Simulation summary

Compound	Space group	System	Functional	Remark	Result	experiment
Hf6V3W4P	P6_3/mmc, No. 194	-	PBE	-	net magnetization 0.25 μB/atom	-
La2PbTiO6	R-3, No. 148	(0001) biaxial strain, ε = +2.4%	PBE	-	computed minimum direct band gap 2.166 eV	-
spinel Ge2SiN4	-	-	MACE-MPA-0 (machine-learned potential)	-	empirical Vickers hardness estimate 29.34 GPa; longitudinal sound velocity v_l (polycrystalline) 9.287 km s⁻¹; transverse elastic wave velocity in the polycrystal 5.853 km s⁻¹; Debye temperature derived from elastic moduli 902.5 K	-
WCu5	R-3c, No. 167	-	MACE-MPA-0 (machine-learned potential)	without LO-TO splitting	highest Γ-point phonon frequency 222 cm^-1	-
CuGaSeTe	I2_12_12_1, No. 24	-	PBE	doubtful: it includes the strain energy of another functional's geometry	formation energy from the elements -0.36 eV/atom	-
cubic BaTiO3	Pm-3m	+5.4% shear strain between [110] and [001]	rigid-ion Morse (force field)	-	energy difference ΔE with respect to the unstrained lattice 15.25 meV/atom; τ 7.062 GPa	-
ordered In0.5Al0.5N	R3m, No. 160	at 6 GPa	WC	-	cell volume per atom 12.6 Å3/atom	-
ordered W0.5Mo0.5O3	P2_1, No. 4	+2% biaxial strain in (001), no Poisson relaxation	PBEsol	doubtful	m_e* 0.41 m0	-
Ga6Te3Se2S	-	atomically thin sheet, +3% equibiaxial in-plane strain	PBE	-	computed minimum direct band gap 1.207 eV	-
Ni2PtCuAl2	P-4m2, No. 115	at 5 GPa	r2SCAN	-	cell volume per atom 14.6 Å3/atom	-
AlCu	Pm-3m	-	PBE	-	cell volume per atom 13.4 Å3/atom	AlCu (C2/m): volume 14.03 Å³/atom (diffraction)
Ag2CuLaCl6	Fm-3m, No. 225	at 2 GPa	PBEsol	-	cell volume per atom 25.0 Å3/atom	-